With DFT-PBE, we obtain for BaClGe2Hf (Cc, no. 9) a volume of 27.5 Å³/atom.

Calculations on BaGa8Sr (C2/m, no. 12) (+1% uniaxial strain along [100]) with PET-MAD-S 1.6 (machine-learned potential) yield a volume of 21.7 Å³/atom.

Calculations on Mo3Se8W (Imm2, no. 44) with DFT (LDA) yield a volume of 19.8 Å³/atom.

Calculations on AsIn4P2Sb (R3m, no. 160) with PET-MAD-S 1.6 (machine-learned potential) yield a volume of 28.5 Å³/atom.

With Stillinger-Weber (force field), we obtain for CdS3SeZn3 (R3m, no. 160) (+2% biaxial strain in the (0001) plane) a volume of 22.4 Å³/atom.

Calculations on CrMoO12W2 (Imm2, no. 44) (at 8 GPa) with DFT-PBEsol yield a volume of 12.9 Å³/atom.

Calculations on vanadium(III) nitride (VN) (F-43m, no. 216) with PET-OMat-S (machine-learned potential) yield a volume of 11.0 Å³/atom. In experiments on VN (Fm-3m), the volume is 8.82 Å³/atom (293 K, diffraction).

With PET-OMat-S (machine-learned potential), we obtain for Ge2Pb3Se5 (R-3m, no. 166) (at 0.5 GPa) a volume of 26.7 Å³/atom.

With DFT-PBEsol, we obtain for As3BiGa3In (Amm2, no. 38) (at 3 GPa) a volume of 24.9 Å³/atom.

Calculations on Mg3Se2Te (P3m1, no. 156) with DFT-PBEsol yield a volume of 28.4 Å³/atom.

Calculations on ZnO (P42/mnm) with DFT-PBEsol yield a volume of 12.4 Å³/atom. In the lab, ZnO (P63mc) shows a volume of 11.90 Å³/atom (293 K, diffraction).

With DFT-PBE, we obtain for Cu2IN2Sc (I-4m2, no. 119) a volume of 14.7 Å³/atom.